TaIrCo6 (P4/mmm) | SOGGA | average DOS within approximately ±0.2 eV of the Fermi level: 1.392 states/eV per atom | spin polarization near the Fermi level: 13.23 % | max. atomic spin moment ms: 0.969 μB
La2Ni4CuSi3 (P-4m2), -1.5% biaxial strain in the (110) plane, other dimensions held | DFT (PBEsol) | average DOS within approximately ±0.2 eV of the Fermi level: 0.680 states/eV per atom | E_strain: 6.431 meV/atom | average in-plane stress (σxx + σyy)/2 (tensile > 0): -4.559 GPa
BiInS2 (R-3m), ε_biax = +0.8% in the (0001) plane | optPBE-vdW | average DOS within approximately ±0.2 eV of the Fermi level: 0.155 states/eV per atom | ⟨vF⟩: 10.38 10⁵ m/s | E_strain: 0.970 meV/atom | average in-plane stress (σxx + σyy)/2 (tensile > 0): 0.807 GPa
SrMgNi4Sn2 (R-3m) | DFT (r2SCAN) | average DOS within approximately ±0.2 eV of the Fermi level: 0.587 states/eV per atom
Zn2ScPd3 (P4/mmm) | DFT (PBEsol) | average DOS within approximately ±0.2 eV of the Fermi level: 0.314 states/eV per atom
cubic FeO3Sr, ε_biax = +1% in the (111) plane | optPBE-vdW | average DOS within approximately ±0.2 eV of the Fermi level: 0.241 states/eV per atom | spin polarization near the Fermi level: -30.68 % | max. atomic spin moment ms: 2.811 μB [measured: unstrained FeO3Sr (cubic perovskite, Pm-3m): ordered moment = 2.7 μB (for Fe, spiral order, near-stoichiometric oxygen)]
Ag6CaGe2 (P4/mmm), ε_biax = +1% in the (001) plane | rev-vdW-DF2 | average DOS within approximately ±0.2 eV of the Fermi level: 0.282 states/eV per atom
Au2Se (P-3m1) | LDA (VWN) | average DOS within approximately ±0.2 eV of the Fermi level: 0.553 states/eV per atom | ⟨vF⟩: 8.371 10⁵ m/s
Cu3Au-type GeMn3, ε_biax = -0.8% in the (111) plane | DFT (PBEsol) | average DOS within approximately ±0.2 eV of the Fermi level: 1.104 states/eV per atom | ⟨vF⟩: 1.873 10⁵ m/s | spin polarization near the Fermi level: 63.85 % | max. atomic spin moment ms: 1.656 μB | E_strain: 2.407 meV/atom | average in-plane stress (σxx + σyy)/2 (tensile > 0): -3.945 GPa [measured: unstrained GeMn3 (Pm-3m): ordered moment = 0.87 μB (powder, for Mn, saturation magnetisation per Mn)]
AuCuFe2O4 (P-6m2), ε_biax = -2.4% in the (0001) plane | PBEsol+SOC | average DOS within approximately ±0.2 eV of the Fermi level: 1.042 states/eV per atom | max. atomic spin moment ms: 3.268 μB | highest atom-resolved orbital moment mL in absolute value: 0.049 μB
NbAl3 (Pm-3m) | WC | average DOS within approximately ±0.2 eV of the Fermi level: 0.551 states/eV per atom | ⟨vF⟩: 5.306 10⁵ m/s
CuNi3Pt4 (P4/mmm), P = 10 GPa | DFT (r2SCAN) | average DOS within approximately ±0.2 eV of the Fermi level: 0.830 states/eV per atom | spin polarization near the Fermi level: -55.35 % | max. atomic spin moment ms: 0.962 μB
Fe4IrGa5 (P4/mmm) | rSCAN | average DOS within approximately ±0.2 eV of the Fermi level: 0.793 states/eV per atom | spin polarization near the Fermi level: -59.51 % | max. atomic spin moment ms: 2.175 μB
Ag4Au4Cd (I4/mmm) | DFT (r2SCAN) | average DOS within approximately ±0.2 eV of the Fermi level: 0.266 states/eV per atom
Sc2PtCoGa4 (Amm2) | DFT (PBEsol) | average DOS within approximately ±0.2 eV of the Fermi level: 0.607 states/eV per atom
Pd2GeSi (P21), on the lattice of Ni2GeSi | vdW-DF (remark: doubtful: it relaxed to a cell whose proportions differ from the given one's by over 8%) | average DOS within approximately ±0.2 eV of the Fermi level: 0.304 states/eV per atom
BiCu2 (P6_3/mmc) | vdW-DF-C09 | average DOS within approximately ±0.2 eV of the Fermi level: 0.384 states/eV per atom
1T-HfTe2 (P-3m1), -3.6% biaxial strain in the (0001) plane, other dimensions held | rev-vdW-DF2 | average DOS within approximately ±0.2 eV of the Fermi level: 0.323 states/eV per atom | ⟨vF⟩: 5.800 10⁵ m/s | E_strain: 24.02 meV/atom | average in-plane stress (σxx + σyy)/2 (tensile > 0): -3.721 GPa
MgNTi2 (C2/m), with the lattice vectors of MgZr2N | MS0 (remark: doubtful) | average DOS within approximately ±0.2 eV of the Fermi level: 0.769 states/eV per atom | ⟨vF⟩: 2.666 10⁵ m/s
NbVRu3Si2 (R3m), +3% biaxial strain in the (0001) plane, other dimensions held | AM05 | average DOS within approximately ±0.2 eV of the Fermi level: 0.120 states/eV per atom
AlB2-type HfB2 (P6/mmm), +2% uniaxial strain along [1-100] | hybrid DFT (HSE06) | average DOS within approximately ±0.2 eV of the Fermi level: 0.084 states/eV per atom
YAuGa (C2/m) | AM05 | average DOS within approximately ±0.2 eV of the Fermi level: 0.399 states/eV per atom
CdCeCu2 (P6_3/mmc) | MS1 (remark: doubtful: the average over energy may be far from the value at the Fermi level itself, and can even change the other way) | average DOS within approximately ±0.2 eV of the Fermi level: 1.281 states/eV per atom
CuNiSrZn (R3m) | PBEsol+SOC | average DOS within approximately ±0.2 eV of the Fermi level: 0.484 states/eV per atom